Simulation summary

Calculations on stannic oxide (P3<sub>2</sub>21) with PBEsol (remark: without LO-TO splitting) yield a top optical phonon of 751 cm⁻¹. Measurements on SnO2 (rutile, P42/mnm) find a highest zone-centre phonon of 782 cm⁻¹ (single crystal, B2g). With PBEsol, we obtain for Ga3InN4 (I4/mmm) (remark: without LO-TO splitting) a top optical phonon of 601 cm⁻¹. Calculations on LiCuCl<sub>2</sub> (R-3m) with PBE (remark: without LO-TO splitting) yield a top optical phonon of 258 cm⁻¹. With PET-MAD-S 1.6+D3(BJ) (machine-learned potential), we obtain for orthorhombic silicon diselenide (Ibam) (remark: without LO-TO splitting) a top optical phonon of 510 cm⁻¹. When it is measured, the highest zone-centre phonon is 515 cm⁻¹ (bulk chain structure of edge-sharing tetrahedra, Raman). Calculations on an atomically thin sheet of platinum diselenide (both in-plane lattice constants changed by -2%) with SevenNet-0 (machine-learned potential) (remark: without LO-TO splitting) yield a top optical phonon of 176 cm⁻¹. With r2SCAN, we obtain for lithium fluoroborate (Cmcm) (remark: without LO-TO splitting) a top optical phonon of 1112 cm⁻¹. With PBEsol, we obtain for L12 PdCu<sub>3</sub> ((001) biaxial strain, ε = -2%) (remark: without LO-TO splitting) a top optical phonon of 262 cm⁻¹. Calculations on ordered In<sub>0.5</sub>Ga<sub>0.5</sub>Se<sub>0.5</sub>Te<sub>0.5</sub> (P-6m2) with PBE+D3(BJ) (remark: without LO-TO splitting) yield a top optical phonon of 276 cm⁻¹. With r2SCAN, we obtain for WMo2Si6 (C222) (+2% uniaxial strain along [100]) (remark: without LO-TO splitting) a top optical phonon of 425 cm⁻¹. Calculations on Ruddlesden-Popper barium orthostannate (I4/mmm) ((001) biaxial strain, ε = -1.2%) with rigid-ion Morse (force field) (remark: without LO-TO splitting) yield a top optical phonon of 724 cm⁻¹. Calculations on Ge<sub>2</sub>Si (C2/m) with PBEsol (remark: without LO-TO splitting) yield a top optical phonon of 462 cm⁻¹. With PET-MAD-S 1.6 (machine-learned potential), we obtain for InGaAlN<sub>3</sub> (P3m1) (remark: without LO-TO splitting) a top optical phonon of 792 cm⁻¹. With PET-OMAD-S (machine-learned potential), we obtain for InBAlN3 (Cm) (remark: without LO-TO splitting) a top optical phonon of 1191 cm⁻¹. With PET-OMat-S (machine-learned potential), we obtain for Mn<sub>3</sub>Pd (P-6m2) (remark: without LO-TO splitting) a top optical phonon of 258 cm⁻¹. Calculations on CSi<sub>3</sub>O<sub>8</sub> (Cmmm) with PBEsol (remark: without LO-TO splitting) yield a top optical phonon of 954 cm⁻¹. Calculations on CaZrAg2Pb2 (P-62m) with PET-MAD-S 1.6 (machine-learned potential) (remark: without LO-TO splitting) yield a top optical phonon of 220 cm⁻¹.